Calculated properties

1. HfTeS2 (space group P21/m): PBE+D3(BJ) atomic volume 22.0 Å³/atom
2. magnesium cadmium zinc oxide (Mg2CdZn3O6) (space group C2): SevenNet-0 (machine-learned potential) B0 118 GPa
3. Al4In2TeSe3S2, isolated sheet: HSE06@PBE (remark: doubtful) electron affinity 3.66 eV
4. CoCu3Al2 intermetallic (space group R-3m), (11-20)-oriented surface, slab thickness = 3.9 Å: PBEsol average nearest-neighbor distance 2.403 angstrom, z_max − z_min of the slab's atomic positions 2.364 angstrom, shortest interatomic distance 2.379 angstrom
5. PbCdSeTe (space group R3m), (11-20) surface, 8.5 Å film: PBE VBM depth below vacuum 4.76 eV
6. Cs2GeCl6, slab cut parallel to the (111) plane, thickness of about 11 Å, with substitution of the outermost Cs by Cu: HSE06 electron affinity 6.28 eV
7. MnP-type CrP: SevenNet-l3i5 (machine-learned potential) atomic volume 12.1 Å³/atom [measured: volume 12.47 Å³/atom (diffraction)]
8. CrCo2 (space group I4/mmm), (101) surface, 9.5 Å film: PBEsol (remark: doubtful) theoretical band gap Eg 0.00 eV